Task: estimate the AM05 result for CdRb2F2Cl2 (I4/mmm) (pressure: 4.5 GPa) (remark: without LO-TO splitting).
Answer: highest Γ-point phonon frequency 409 cm^-1

Task: estimate the GGA-PBEsol result for InAu2CuSb2 (P-4m2) (remark: without LO-TO splitting).
Answer: highest Γ-point phonon frequency 160 cm^-1

Q: What does PET-OMat-S (machine-learned potential) give for rock-salt TiC (uniaxial strain ε = +1% along [110]) (remark: without LO-TO splitting)?
A: The highest Γ-point phonon frequency is 470 cm^-1.

Q: What does GGA-PBEsol give for Cd2MgS3 (P-3m1) (-1% biaxial strain parallel to (0001)) (remark: without LO-TO splitting)?
A: The highest Γ-point phonon frequency is 323 cm^-1.

Task: estimate the r²SCAN result for AuNa3Se2 (R-3c) (at the lattice parameters of Na3AuS2) (remark: without LO-TO splitting).
Answer: highest Γ-point phonon frequency 267 cm^-1

Q: What does r²SCAN give for Ge2CdS2Te (P3m1) (remark: without LO-TO splitting)?
A: The highest Γ-point phonon frequency is 239 cm^-1.

Task: estimate the SevenNet-0 (machine-learned potential) result for Fe2LiIO6 (R3) (remark: without LO-TO splitting).
Answer: highest Γ-point phonon frequency 617 cm^-1

Task: estimate the GGA-PBEsol result for SnHf2GeO8 (Cmm2) (remark: without LO-TO splitting).
Answer: highest Γ-point phonon frequency 780 cm^-1

Task: estimate the PET-OMAD-S (machine-learned potential) result for NiHfP (P-6m2) (under biaxial strain of +2.4% in the (0001) plane, other dimensions fixed) (remark: without LO-TO splitting).
Answer: highest Γ-point phonon frequency 394 cm^-1

Q: What does MACE-MPA-0 (machine-learned potential) give for Sn2InN (R-3m) (remark: without LO-TO splitting)?
A: The highest Γ-point phonon frequency is 161 cm^-1.

Q: What does LDA give for Au2BrI (P-42_1m) (pressure: 1 GPa) (remark: without LO-TO splitting)?
A: The highest Γ-point phonon frequency is 240 cm^-1.

Q: What does GGA-PBEsol give for AuIrSe2 (R-3m) (remark: without LO-TO splitting)?
A: The highest Γ-point phonon frequency is 280 cm^-1.

Q: What does HSE06 give for Sr4TeSI2 (P2/m) (remark: without LO-TO splitting)?
A: The highest Γ-point phonon frequency is 217 cm^-1.

Task: estimate the HSE06 result for Li3Nb4 (P6/mmm) (remark: without LO-TO splitting).
Answer: highest Γ-point phonon frequency 583 cm^-1

Measurements on unstrained ZrS3 (P21/m) find a highest zone-centre phonon of 525 cm⁻¹ (Raman).
Q: What does LDA give for ZrS3 (P21/m) (-1% uniaxial strain along [100]) (remark: without LO-TO splitting)?
A: The highest Γ-point phonon frequency is 503 cm^-1.

Q: What does AM05 give for Li2RbCsTe2 (P4mm) (remark: without LO-TO splitting)?
A: The highest Γ-point phonon frequency is 308 cm^-1.

Q: What does GGA-PBEsol give for YPdP (P63/mmc) (+3% biaxial strain in the (0001) plane, other dimensions held) (remark: without LO-TO splitting)?
A: The highest Γ-point phonon frequency is 268 cm^-1.

Task: estimate the GGA-PBEsol result for ZrNbV4 (F-43m) (-1% uniaxial strain along [111]) (remark: without LO-TO splitting).
Answer: highest Γ-point phonon frequency 311 cm^-1

Task: estimate the SevenNet-l3i5+D3(BJ) (machine-learned potential) result for In4GaP2As3 (Imm2) (under biaxial strain of +3% in the (001) plane, other dimensions fixed) (remark: without LO-TO splitting).
Answer: highest Γ-point phonon frequency 319 cm^-1

Task: estimate the LDA result for Mg2C3 (Pnnm) (-1.2% biaxial strain in the (001) plane) (remark: without LO-TO splitting).
Answer: highest Γ-point phonon frequency 1793 cm^-1

Q: What does r²SCAN give for CuSc5S8 (F-43m) (remark: without LO-TO splitting)?
A: The highest Γ-point phonon frequency is 380 cm^-1.

Task: estimate the MACE-MPA-0 (machine-learned potential) result for Au2Cs3Br (P4/mmm) (remark: without LO-TO splitting).
Answer: highest Γ-point phonon frequency 73 cm^-1

Q: What does GGA-PBEsol give for ScBa2O3F (P4/nmm) (uniaxial strain ε = -2.4% along [001]) (remark: without LO-TO splitting)?
A: The highest Γ-point phonon frequency is 606 cm^-1.

Q: What does r²SCAN give for Al4GaPSb4 (R3m) (remark: without LO-TO splitting)?
A: The highest Γ-point phonon frequency is 421 cm^-1.

Task: estimate the GGA-PBEsol result for VGe2 (I4/mmm) (remark: without LO-TO splitting).
Answer: highest Γ-point phonon frequency 245 cm^-1

Q: What does HSE03 give for Au2VNb (P4/mmm) (-1.5% biaxial strain parallel to (110)) (remark: without LO-TO splitting)?
A: The highest Γ-point phonon frequency is 208 cm^-1.

Q: What does GGA-PBEsol give for ZnPdSr2N (P4/mmm) (remark: without LO-TO splitting)?
A: The highest Γ-point phonon frequency is 663 cm^-1.

Task: estimate the SevenNet-0 (machine-learned potential) result for AlBaGeF (P4/nmm) (remark: without LO-TO splitting).
Answer: highest Γ-point phonon frequency 266 cm^-1

Task: estimate the HSE06 result for Ge2Si3C3 (P3m1) (+3% shear strain between [11-20] and [1-100]) (remark: without LO-TO splitting).
Answer: highest Γ-point phonon frequency 832 cm^-1

Q: What does PET-OMat-S (machine-learned potential) give for Zr4GeSn3 (P-43m) (remark: without LO-TO splitting)?
A: The highest Γ-point phonon frequency is 218 cm^-1.

Task: estimate the MACE-MPA-0 (machine-learned potential) result for TaLaN2O (Ima2) (remark: without LO-TO splitting).
Answer: highest Γ-point phonon frequency 900 cm^-1

Task: estimate the r²SCAN result for Mg2La2Cu2Si3Ge (C2) (remark: without LO-TO splitting).
Answer: highest Γ-point phonon frequency 401 cm^-1